Calculated properties

[HSEsol] rhombohedral lanthanum indium oxide (La3InO6) [R-3, no. 148]: volume = 16.4 Å³ per atom
[DFT (r2SCAN)] TiWCo6 [Fm-3m]: volume = 11.3 Å³ per atom
[DFT (r2SCAN)] trigonal Pt-Au-Pb compound Pt3AuPb4 [P-3m1, no. 164]: volume = 23.2 Å³ per atom
[r²SCANh] rhombohedral MgBe10C4N2 [R-3m, no. 166]: volume = 7.0 Å³ per atom
[r²SCAN+rVV10] trigonal Mg10(CN2)9BrCl [P-3m1, no. 164]: volume = 11.7 Å³ per atom
[r²SCAN+U] spessartine (Mn3Al2Si3O12): volume = 9.8 Å³ per atom [experiment: volume = 9.83 Å³/atom (293 K, diffraction)]
[r²SCAN+rVV10] rhombohedral ZnGaPS [R3m, no. 160]: volume = 19.8 Å³ per atom
[r²SCAN+rVV10] KC4 [Pmma]: volume = 11.4 Å³ per atom